Calculated properties

When ReOF5 in P-1 (scheme: MBD-FI, parts: molecules) is calculated with PBE+MBD-FI, the PBE+MBD-FI volume per atom is 16.02 Å3/atom and the lattice energy calculated with PBE and the MBD-FI dispersion correction is 38.5 kJ mol⁻¹.

When HgI2 (Cmc21) is measured, the volume is 40.75 Å³/atom (diffraction). When HgI2 in Cmc2_1 (scheme: MBD-FI, parts: molecules) is calculated with PBE+MBD-FI, the PBE+MBD-FI volume per atom is 42.32 Å3/atom and the lattice energy calculated with PBE and the MBD-FI dispersion correction is 64.2 kJ mol⁻¹.